| compound | space group | system | theory | remark | result | expt. |
|---|---|---|---|---|---|---|
| Ba3ThTe7 | Imm2 | - | r2SCAN+rVV10 | - | density 6.05 g/cm3; ΔE vs. competing phases 27 meV per atom; E_coh per atom 4.34 eV atom⁻¹ | - |
| KGdCuO3 | #12 | - | r2SCAN+U | - | IR intensity of the strongest mode 558 km/mol per formula unit; volume-normalized sum of all IR mode intensities 38.11 km/mol per Å³; relative contribution of the strongest band to the total infrared intensity 17 %; ω_max(Γ) without LO-TO splitting 611 cm-1 | - |
| LiGe2Te3 | #62 | - | r2SCAN+rVV10 | - | net spin moment 0.00 μ_B/atom | - |
| Mo9NiSi6 | Cm | - | r2SCAN+rVV10, for the best-conducting or the mean polarisation | above a zero of ε1 at 1.74 eV that is too damped to count | first plasmon energy Ep (best-conducting or mean polarisation) 22.08 eV | - |
| Li2Sr2Ge3 | #63 | - | r2SCAN, from the optical spectrum | - | conduction-electron plasma energy 2.60 eV | - |
| rock-salt YS | Fm-3m | - | linear response in r2SCAN | - | EPC constant λ calculated with r2SCAN 0.71 | - |
| Y3Ni6Zn2 | #229 | - | r2SCAN | - | net spin moment 0.00 μ_B/atom | - |
| Sm2Mo2C3 | #12 | - | r2SCAN | - | atomic volume 15.6 Å³ per atom | - |
| TaB | Cmcm | (001) surface | r2SCAN | - | E_vac − EF 3.60 eV | TaB (Cmcm): work function 2.9 eV |
| ditantalum boride | #87 | no spin | r2SCAN | - | atomic volume 13.6 Å³ per atom | Ta2B (I4/mcm): volume 13.56 Å³/atom (diffraction) |
| Li7SbO6 | R3 | - | r2SCAN | - | E_form -2.00 eV atom⁻¹ | - |
| TaMo7(011) slab | #71 | - | r2SCAN | - | surface energy γ 3.30 J/m^2 | - |